Simulation summary

## Zr2Ge3Si [Pmma]
DFT (PBEsol) results
phonon-limited resistivity at 300 K along the best direction: 15.55 μΩ cm
ratio of the highest to the lowest resistivity by direction: 3.49
phonon-limited resistivity at 77 K by Ziman's formula: 2.44 μΩ cm
rise of the phonon-limited resistivity with temperature at 300 K: 0.382 % per K
Drude lifetime of the electrons at 300 K: 17.7 fs
plasma energy in PBEsol: 3.62 eV

## Ca₃Ni₂Ge₃O₁₂ [C2/c, monoclinic]
r²SCAN+U results
density: 4.72 g/cm³
energy above competing phases: 24 meV/atom

## Sr₂SbCl [R-3m, rhombohedral]
r²SCAN with independent particles and G0W0's gap results
spread of the onset of absorption between polarisations: 0.56 eV
electronic permittivity by independent particles: 5.51
limiting solar efficiency of a film 30 nm thick: 8.3 %
absorption coefficient at 589 nm: 1.37 per μm

## SbTe₂(10-10) [P-3m1, trigonal]
r²SCAN+rVV10 results
surface energy: 0.26 J/m2

## Sr2AuN [Cmcm]
G₀W₀@r²SCAN results
lifetime of electrons at 2 eV by G0W0: 7.7 fs
inelastic mean free path of electrons at 2 eV by G0W0: 2.5 nm
inelastic mean free path of electrons at 5 eV by G0W0: 0.86 nm
lifetime of holes at 2 eV by G0W0: 1.5 fs
inelastic mean free path of holes at 2 eV by G0W0: 0.4 nm

## Ag₂In₂TeS₃ [C2, monoclinic]
HSE06 hybrid DFT results
calculated least direct gap: 1.32 eV

## tungsten trioxide [P2₁/c, monoclinic]
r²SCAN+rVV10 results
volume: 12.7 Å³/atom
measured: WO3 (P4/nmm): volume = 13.83 Å³/atom (diffraction)

## SrZnPF [P4/nmm]
strained cells' levels (r²SCAN, without spin-orbit coupling) results
holes' deformation potential: 3.3 eV